GeSc$_2$S$_4$ in Fmmm by DFT (PBEsol) (remark: doubtful: it relaxed to a cell whose proportions differ from the given one's by over 8%) => D(E) averaged from about 0.4 eV below to about 0.4 eV above E$_F$ 0.240 states/eV per atom, relative energy E$_{rel}$ (reference: I$\bar{4}$m2 ordering) 40.26 meV atom⁻¹
C$_6$H$_{16}$O$_{14}$ in P$\bar{1}$, biaxially strained by -1.5% in the (001) plane by PET-MAD-S 1.6+D3(BJ) (machine-learned potential) => strain-induced change in total energy 0.741 meV atom⁻¹, mean in-plane normal stress in the tension-positive convention -1.152 GPa
LaFeSi$_3$ in I4mm, uniaxial strain ε = -4.5% along [110] by PBEsol+DMFT => long-time d-shell moment in the paramagnet (maximum over sites) 0.153 μ_B, largest instantaneous d-shell magnetic moment 1.643 μ_B, quasiparticle mass enhancement 1.196
gold monoselenide in I4/m by DFT (PBEsol) => atomic volume 24.0 Å^3/atom [expt.: AuSe (C2/m): volume = 23.11 Å³/atom (diffraction)]